DFT results

With r2SCAN, we obtain for ScWO4 [Cmmm] a volume of 12 Å³ per atom. With r2SCAN, we obtain for InGa6P3As4 [R3m] a volume of 22 Å³ per atom. Calculations on HfNb3C2P2 [P3m1] with r2SCAN yield a volume of 14 Å³ per atom. With PBEsol, we obtain for Mn7Co [R-3m] a volume of 11 Å³ per atom. With LDA, we obtain for SeOCl2 [Pca21] a volume of 19 Å³ per atom. Calculations on Co6PtGe4 [P3m1] with HSE06 (remark: doubtful) yield a volume of 14 Å³ per atom. Calculations on ZrRuSi [P-62m] (+1.5% uniaxial strain along [11-20]) with PBEsol yield a volume of 16 Å³ per atom. Experiment gives unstrained ZrRuSi (P-62m) a volume of 15.78 Å³/atom (diffraction). Calculations on Sn6H16O4P2 [P-1] (-0.75% biaxial strain in the (100) plane) with r2SCAN+D3(BJ) yield a volume of 15 Å³ per atom. With PBEsol, we obtain for Ga2Al5P7 [R3m] (-1% uniaxial strain along [11-20]) a volume of 20 Å³ per atom. Calculations on ordered Ge0.125Si0.875 [Cm] (-1.6% biaxial strain in the (010) plane) with GFN1-xTB (tight binding) yield a volume of 22 Å³ per atom. Calculations on Co2AgCu [Cm] with PBEsol yield a volume of 12 Å³ per atom. With MACE-MPA-0 (machine-learned potential), we obtain for UPt2In [I4/mmm] (+2% biaxial strain in the (001) plane) a volume of 20 Å³ per atom. Calculations on MgAg2SnS4 [I222] with HSE06 yield a volume of 24 Å³ per atom. With rVV10, we obtain for C5H5BrNO4Re [P-1] a volume of 12 Å³ per atom. Experimentally, it has a volume of 12.58 Å³/atom (293 K, diffraction). With r2SCAN, we obtain for CaLaPt2Si4 [Amm2] a volume of 19 Å³ per atom. Calculations on Hf4Mn2Fe3Co3 [C2/m] with MACE-MPA-0 (machine-learned potential) yield a volume of 14 Å³ per atom. Calculations on CO2 [Pnma] (started as Pnma) with r2SCAN+D3(BJ) (remark: doubtful: two programs disagree under rVV10) yield a volume of 14 Å³ per atom. Experimentally, CO2 (Pa-3) has a volume of 14.82 Å³/atom (150 K, diffraction). With PBEsol, we obtain for Ru5NiCu4 [P3m1] a volume of 13 Å³ per atom. Calculations on BaAl2TiO6 [R-3] with PBEsol yield a volume of 13 Å³ per atom. Calculations on Cu7S5SeTe [R3m] (at 12 GPa) with PBEsol yield a volume of 16 Å³ per atom. With PET-MAD-S 1.6 (machine-learned potential), we obtain for Y2In4O9 [Cm] a volume of 13 Å³ per atom. Calculations on Sc2MnPt9 [I4/mmm] (I4/mmm order with 67% unlike pairs) with r2SCAN (remark: not the ground state) yield a volume of 16 Å³ per atom. With PBEsol, we obtain for Al5B2P2As5 [R3m] (+3% biaxial strain in the (0001) plane) a volume of 20 Å³ per atom. Calculations on Na2PbI4 [Imma] with HSE06 yield a volume of 39 Å³ per atom. Calculations on TiRuRhAl [F-43m] (+1.2% biaxial strain in the (110) plane) with LDA yield a volume of 14 Å³ per atom. Calculations on LaCoIn4 [Cmcm] with SG4 yield a volume of 22 Å³ per atom. Calculations on Y6Cu4AgAu [I4/mmm] with GAM yield a volume of 23 Å³ per atom. Calculations on Mg3In2O6 [R3m] with r2SCAN yield a volume of 13 Å³ per atom. With EAM (force field), we obtain for Zr8Co3Cu [C222] a volume of 18 Å³ per atom. Calculations on HgZn3S2Te2 [R3m] with PET-MAD-S 1.6 (machine-learned potential) yield a volume of 25 Å³ per atom. With vdW-DF-C09, we obtain for HP1-SiS2 [P21/c] a volume of 22 Å³ per atom. Experiment gives SiS2 (I-42d) a volume of 21.34 Å³/atom (diffraction). With r2SCAN+rVV10, we obtain for Pt10InPb [Pmmm] a volume of 16 Å³ per atom.